ErAgW2O8 (C2/m): calculated and measured properties

Volume: calculated: DFT-r2SCAN 12.48 Å³/atom; DFT-HSE06 12.61 Å³/atom | measured: 12.60 Å³/atom (diffraction)